Calculated properties

At the PBEsol level, ordered In0.5Al0.5P (P3m1) ((0001) biaxial strain, ε = +1.6%) shows a computed band gap E_g of 1.4 eV. In the lab, In0.5Al0.5P (zincblende random alloy, F-43m) shows a smallest direct gap of 2.6 eV (film, low-temperature optical absorption). At the HSE06 level, cubic ZnS shows a computed band gap E_g of 3.5 eV. As measured, it has a band gap of 3.6 eV (β, 0 K). At the WC level, ordered Na0.75Li0.25F (Pm-3m) shows a computed band gap E_g of 6.6 eV. According to PBEsol, AgCuSn2 (P3m1) has a computed band gap E_g of 0.0 eV. According to PBE, fluorite-type SrCl2 (Fm-3m) has a computed band gap E_g of 5.5 eV. Experimentally, it has a band gap of 7.5 eV. At the GW (G0W0@PBEsol) level, KYS2 (R-3m) shows a computed band gap E_g of 3.7 eV. Measurements on KYS2 (R-3m) find a band gap of 4.01 eV (doped, band edge in photoluminescence excitation). According to r²SCAN+D4, ordered AlP0.5As0.5 (R-3m) has a computed band gap E_g of 0.0 eV. According to PBEsol, Be8SeS7 (F-43m) has a computed band gap E_g of 2.6 eV. At the PBE level, ordered Sc0.5In0.5N (R-3m) ((10-10) biaxial strain, ε = -2.4%) shows a computed band gap E_g of 1.9 eV. At the HSE06+D3(BJ) level, Ca4SO3 (Pm-3m) shows a computed band gap E_g of 4.3 eV. According to GW (G0W0@PBEsol), 2H-SnS2 (P-3m1) ((0001)-plane biaxial strain: -3%, cell clamped out of plane) has a computed band gap E_g of 2.0 eV. Experimentally, unstrained SnS2 (P-3m1) has a band gap of 2.2 eV (298 K, direct). According to optB86b-vdW, LiNbO2 (P63/mmc) (at 4 gigapascals) has a computed band gap E_g of 1.7 eV. According to LDA, AuInSb (P4/nmm) has a computed band gap E_g of 0.0 eV. According to HSE06@PBE, zinc-blende InP (F-43m) (at 6 gigapascals) has a computed band gap E_g of 1.8 eV. In experiments on InP (sphalerite, F-43m) at ambient pressure, the band gap is 1.35 eV (at Γ). According to LDA, BeSnS2 (P3m1) (constrained to the BeZnS2 lattice) has a computed band gap E_g of 0.0 eV. According to HSE06@PBE, antifluorite Li2Se ([001] axis strained uniaxially by -0.8%) has a computed band gap E_g of 3.7 eV. At the r2SCAN level, cristobalite-type BAsO4 ((001)-plane biaxial strain: +1.5%, cell clamped out of plane) shows a computed band gap E_g of 5.3 eV. According to LDA, ordered AlP0.5Sb0.5 (P3m1) has a computed band gap E_g of 0.2 eV. According to LDA, In3AlP4 (P3m1) (on the lattice of Ga3AlP4) has a computed band gap E_g of 0.9 eV. Experimentally, In3AlP4 (alloy, P63mc) has a band gap of 2.05 eV (nanostructure, 300 K, cathodoluminescence). According to TPSS, geikielite (MgTiO3) has a computed band gap E_g of 3.7 eV. As measured, it has a band gap of 3.7 eV (geikielite). According to GW (G0W0@PBEsol), BaSe (Fm-3m) (constrained to the BaS lattice) has a computed band gap E_g of 2.9 eV. In the lab, unstrained BaSe (Fm-3m) shows a band gap of 3.58 eV. According to HSE03, 2H-SiC (P63mc) has a computed band gap E_g of 3.0 eV. In experiments on it, the band gap is 3.33 eV (2H). At the AM05 level, VZrC2 (P-6m2) shows a computed band gap E_g of 0.0 eV. At the AM05 level, TaRe2 (P-3m1) shows a computed band gap E_g of 0.0 eV.